Computed values

MgZnO2 (space group Pmmn), -2% biaxial strain in the (010) plane by DFT (LDA) → theoretical smallest direct gap 2.923 eV [lab value: MgZnO2 (alloy, P63mc): band gap 4.5 eV (film)]
WMo3Te8 (space group Pmm2), under uniaxial strain of +2% in the [001] direction, other dimensions fixed by HSE06@PBE → theoretical smallest direct gap 1.324 eV
cubic AlLaO3, uniaxially strained by +2% along [110] by DFT (LDA) → theoretical smallest direct gap 3.329 eV [lab value: unstrained AlLaO3 (R-3c): band gap 5.6 eV (single crystal, optical measurement)]
Ca3SnSe4 (space group Pmmm) by DFT (LDA) → theoretical smallest direct gap 1.316 eV
Mo2S3Se (space group P3m1), uniaxially strained by -0.5% along [1-100] by GFN1-xTB (tight binding) (remark: doubtful: it relaxed to a cell whose proportions differ from the given one's by over 8%) → theoretical smallest direct gap 0.956 eV
high-pressure rhombohedral KO3Cl by HSE06@PBE → theoretical smallest direct gap 6.668 eV [lab value: KO3Cl (P21/m): band gap 8.0 eV (reflection and photoemission yield spectra)]
HfPtSSe3 (space group P3m1) by DFT (PBE) (remark: doubtful: the gap is so narrow that the bands may be crossed or inverted) → theoretical smallest direct gap 0.926 eV
KBiSn2O6 (space group C2/m) by r²SCAN+D3(BJ) → theoretical smallest direct gap 2.506 eV